Simulation summary

Crystal; Symmetry; Case; Method; Poisson's ratio (Voigt–Reuss–Hill average); Longitudinal sound speed in the polycrystalline material [km/s]; Aggregate shear-wave velocity VS [km/s]; θD from elastic constants [K]; measured
NaCl-type LaS; -; -; PBEsol; 0.289; 5.077; 2.764; 316.4; Debye temperature = 276 K (calorimetric, low-temperature specific heat)
rock salt NaCl; Fm-3m, #225; -; PBE; 0.250; 4.519; 2.609; 302.5; Poisson's ratio = 0.248 (treated as isotropic solid), longitudinal speed of sound = 4.63 km/s (298 K), transverse speed of sound = 2.612 km/s (B1 rock salt, 300 K, ultrasonic measurement on single crystals), Debye temperature = 280 K (halite)
rock-salt PbSe; Fm-3m; at 4 GPa; PBE; 0.288; 3.528; 1.924; 210.7; "PbSe (Fm-3m) at ambient pressure: Poisson's ratio = 0.29 (300 K, from measured sound speeds, ultrasonic pulse-echo), Debye temperature = 144 K; PbSe (NaCl type, Fm-3m) at ambient pressure: longitudinal speed of sound = 3220 m/s, transverse speed of sound = 1760 m/s, or 1.76 km/s"
rock salt CsH; -; -; PBEsol; 0.202; 2.345; 1.433; 150.8; -